First-principles data

At the HSE level, HfAs2S2 in P-3m1 shows a calculated smallest direct band-gap energy Eg,dir of 1.37 eV.
At the r²SCAN level, yttrium oxytelluride (Y2O2Te) in I4/mmm, #139 shows a calculated smallest direct band-gap energy Eg,dir of 2.77 eV.
At the HSE level, PbPoSe3 in R3m, #160 shows a calculated smallest direct band-gap energy Eg,dir of 0.26 eV.
At the HSE06+D3 level, tellurium dioxide (TeO2) in P-421m, #113 shows a calculated smallest direct band-gap energy Eg,dir of 4.91 eV, a ρ of 5.32 g/cc and an E_compound − E_competing phases of 25 meV per atom. Experimentally, TeO2 (alpha-TeO2 (paratellurite), P41212) has a smallest direct gap of 3.79 eV (powder, diffuse reflectance spectroscopy). Experimentally, TeO2 (paratellurite, P41212) has a density of 5.9 g/cm³ (single crystal, 293 K).
According to HSE, InSb2Se4Cl in C2/m, #12 has a calculated smallest direct band-gap energy Eg,dir of 1.70 eV and a calculated Eg (with SOC) of 1.49 eV.
At the r²SCANh level, K2ZnAlAs2Cl in I-4m2, #119 shows a calculated smallest direct band-gap energy Eg,dir of 1.77 eV, a ρ of 3.35 g/cc and an E_compound − E_competing phases of 35 meV per atom.
At the r²SCAN+U level, copper germanate (CuGeO3) in P21/c, #14 shows a calculated smallest direct band-gap energy Eg,dir of 2.00 eV. In experiments on CuGeO3 (dehydrated dioptase type, R-3), the band gap is 3.47 eV (powder, 300 K, UV-VIS reflectance).
At the HSE level, Mg5Sn3(CN2)2N6 in R-3m, #166 shows a calculated smallest direct band-gap energy Eg,dir of 3.60 eV.
According to r²SCAN, PTO (PbTiO3) in P63mc, #186 has a calculated smallest direct band-gap energy Eg,dir of 2.12 eV.
At the HSE level, GdLu3O6 in R3, #146 shows a calculated smallest direct band-gap energy Eg,dir of 5.75 eV and a calculated Eg (with SOC) of 5.59 eV.
At the r²SCAN level, BeGa4S7 in C2, #5 shows a calculated smallest direct band-gap energy Eg,dir of 2.69 eV.
According to HSE06+D3, AuGaTe2 in I-42d, #122 has a calculated smallest direct band-gap energy Eg,dir of 0.46 eV, a calculated Eg (with SOC) of 0.26 eV, a ρ of 7.58 g/cc and an E_compound − E_competing phases of 19 meV per atom.